Computed values

At the DFT (LDA) level, GeBi2Te4 in R3m shows an atomic volume of 31 Å³ per atom. Measurements on GeBi2Te4 (R-3m) find a volume of 29.61 Å³/atom (diffraction).
At the PET-OMat-S (machine-learned potential) level, CuAgAl₂S₄ in I4̄ shows an atomic volume of 20 Å³ per atom.
At the DFT (PBE) level, Mg₅S₃Se₂ in R3m shows an atomic volume of 25 Å³ per atom.
At the MACE-MPA-0 (machine-learned potential) level, YLuSi₂O₇ in C2 shows an atomic volume of 13 Å³ per atom.
At the DFT (PBE) level, cubic CsPbBr3 in Pm-3m shows an atomic volume of 43 Å³ per atom. Measurements on CsPbBr3 (Pm-3m) find a volume of 40.45 Å³/atom (diffraction).
At the DFT (PBEsol) level, LaSc4AlN6 in C2/m shows an atomic volume of 12 Å³ per atom.
At the DFT (PBE) level, SrMgF₄ (strontium magnesium tetrafluoride) in P4/mmm shows an atomic volume of 14 Å³ per atom. Experimentally, SrMgF4 (P21) has a volume of 13.20 Å³/atom (150 K, diffraction).
At the DFT (PBEsol) level, Cs₂FCl in P4/mbm shows an atomic volume of 31 Å³ per atom.
At the DFT (LDA) level, AgPb3 in Fm-3m shows an atomic volume of 26 Å³ per atom.
According to rigid-ion Morse (force field), CaTiO3 in Imma has an atomic volume of 11 Å³ per atom. In experiments on CaTiO3 (Pnma), the volume is 11.18 Å³/atom (diffraction).
At the DFT (PBE) level, IrPtGe₂ in Pmc2₁ shows an atomic volume of 16 Å³ per atom.
At the DFT (PBE) level, SnSi5 in P3m1 shows an atomic volume of 23 Å³ per atom.